With r²SCAN+rVV10, we obtain for Rh6HfGe3P (P-6m2, No. 187) a DOS within ~0.4 eV of EF of 0.445 states/eV per atom.

When Sr2Cu2CoO2S2 (I4/mmm) is measured, the ordered moment is 3.8 μB (for Co, 5 K, powder neutron diffraction). With PBEsol, we obtain for Sr2Cu2CoO2S2 (I4/mmm) a DOS within ~0.4 eV of EF of 0.384 states/eV per atom, a spin polarisation near the Fermi level of -64.66 % and a largest local spin magnetic moment μ_spin of 1.741 Bohr magnetons.

Calculations on Pd3Cu3Sn2 (Pmm2) with PBEsol yield a DOS within ~0.4 eV of EF of 0.367 states/eV per atom.

Calculations on scandium nickel phosphide (ScNi2P2) (I4/mmm, No. 139) with HSE06 yield a DOS within ~0.4 eV of EF of 0.228 states/eV per atom.

With vdW-DF-cx, we obtain for the V-Mo-Cr compound V4MoCr3 (Pmmm, No. 47) a DOS within ~0.4 eV of EF of 0.987 states/eV per atom.

Calculations on a neutral Ag vacancy (4-fold site) in CsAgCl3 (I4/mmm) (40-atom cell) with r²SCAN+SOC yield a DOS within ~0.4 eV of EF of 0.272 states/eV per atom.

With PBEsol, we obtain for a neutral Y interstitial in LaYSc6 (P-6m2) (24-atom cell) a DOS within ~0.4 eV of EF of 1.464 states/eV per atom.

Calculations on an In substitutional on Ge (next to 2 Ir and 2 Ni) in lanthanum nickel iridium germanide (La2Ni3IrGe4) (Cmm2, No. 35) (1 in 12) with rVV10 yield a DOS within ~0.4 eV of EF of 0.696 states/eV per atom.

Calculations on Si substituting for Nb in NbB2 (P-3m1) (1 in 18) with r²SCAN yield a DOS within ~0.4 eV of EF of 0.320 states/eV per atom.

Calculations on a neutral H interstitial in CoPd6Zn (P4/mmm) (32-atom cell) with r²SCAN+rVV10 yield a DOS within ~0.4 eV of EF of 0.832 states/eV per atom, a spin polarisation near the Fermi level of -22.17 %, a net spin magnetisation per cell of 12.81 Bohr magnetons and a largest local spin magnetic moment μ_spin of 2.305 Bohr magnetons.

With PBEsol, we obtain for Ga substituting for Zn in YSc2Zn (P4/mmm) (1 in 8) a DOS within ~0.4 eV of EF of 1.241 states/eV per atom.

Calculations on the neutral Ga self-interstitial in Zr-Fe-Ga compound Zr4FeGa (P4/mcc, No. 124) (24-atom cell) with PBEsol yield a DOS within ~0.4 eV of EF of 1.077 states/eV per atom.

With optB88-vdW, we obtain for a Nb substitutional on Al in B2 ruthenium aluminide (1 in 16) a DOS within ~0.4 eV of EF of 0.728 states/eV per atom.

With LDA, we obtain for the neutral Pt self-interstitial in Pt6Ir2GeSi7 (Pm, No. 6) (32-atom cell) a DOS within ~0.4 eV of EF of 0.214 states/eV per atom.

With HSEsol+SOC, we obtain for N substituting for C (site 3 of 5) in Nb2Si3C5 (P3m1) (1 in 20) a DOS within ~0.4 eV of EF of 0.226 states/eV per atom.

Calculations on the Pd-Sn compound Pd5Sn7 (I4mm, No. 107) with MS1 yield a DOS within ~0.4 eV of EF of 0.361 states/eV per atom.

With SOGGA, we obtain for the Sr-Pd-In compound SrPdIn (Pnma, No. 62) a DOS within ~0.4 eV of EF of 0.523 states/eV per atom.

With r²SCAN+D3(BJ)-ATM, we obtain for a neutral Mo vacancy in NaMo6Se8 (R-3) (30-atom cell) a DOS within ~0.4 eV of EF of 0.466 states/eV per atom.

With LAK, we obtain for neutral antisite Ga on the Sn sublattice (site 2 of 3) in Sr-Mg-Ga-Sn compound Sr2Mg3GaSn4 (P-4m2, No. 115) (30-atom cell) (remark: doubtful) a DOS within ~0.4 eV of EF of 0.267 states/eV per atom.

Calculations on a neutral O vacancy (site 6 of 8) in TiHf2NbO8 (Pmm2) (24-atom cell) with HISS yield a DOS within ~0.4 eV of EF of 0.128 states/eV per atom.

With r²SCAN+SOC, we obtain for the Pd-Au-Sn compound PdAu2Sn3 (R-3c, No. 167) a DOS within ~0.4 eV of EF of 0.353 states/eV per atom.

With HSE06, we obtain for a Cd substitutional on Al (site 2 of 4) in Mo-Al compound Mo3Al8 (C2/m, No. 12) (1 in 24) a DOS within ~0.4 eV of EF of 0.177 states/eV per atom.

With optB88-vdW, we obtain for the Ca-Ag compound Ca5Ag (C2/m, No. 12) a DOS within ~0.4 eV of EF of 1.067 states/eV per atom.

With r²SCAN-L, we obtain for AlNiTe2Br2 (P-1) a DOS within ~0.4 eV of EF of 0.323 states/eV per atom.

Calculations on the neutral Tl self-interstitial in thallium iron sulfide (TlFeS2) (C2/m, No. 12) (32-atom cell) with r²SCAN+rVV10 (remark: doubtful: the cells may be in different spin or electronic states, so their differences needn't come from the stated change) yield a DOS within ~0.4 eV of EF of 0.397 states/eV per atom.

Calculations on a neutral vacancy on the Rh sublattice (site 2 of 3) in strontium rhodium boride (Sr3Rh8B6) (Fmmm, No. 69) (34-atom cell) with HSE06 yield a DOS within ~0.4 eV of EF of 0.194 states/eV per atom.

Calculations on Zr2PdGe2 (C2/m) with rev-vdW-DF2 yield a DOS within ~0.4 eV of EF of 0.490 states/eV per atom.

Calculations on a Si substitutional on Ga in manganese gallium carbide (Mn3GaC) (R-3m, No. 166) (1 in 7) with r²SCAN yield a DOS within ~0.4 eV of EF of 0.517 states/eV per atom, a spin polarisation near the Fermi level of -32.23 %, a net spin magnetisation per cell of 67 Bohr magnetons and a largest local spin magnetic moment μ_spin of 3.115 Bohr magnetons.

Calculations on a neutral vacancy on the Rh sublattice in lanthanum rhodium aluminum silicide (LaRhAl4Si2) (P4/mmm, No. 123) (32-atom cell) with optB88-vdW yield a DOS within ~0.4 eV of EF of 0.363 states/eV per atom.

Calculations on Pd15SeTe16 (P-3m1, No. 164) with vdW-DF-C09 yield a DOS within ~0.4 eV of EF of 0.536 states/eV per atom.

Calculations on Sn substituting for As (next to 1 As and 3 Re) in Re3As7 (Im-3m) (1 in 28) with LDA yield a DOS within ~0.4 eV of EF of 0.413 states/eV per atom.

With r²SCAN, we obtain for the La-Pt-Cu compound La4Pt3Cu (Pmm2, No. 25) a DOS within ~0.4 eV of EF of 0.775 states/eV per atom.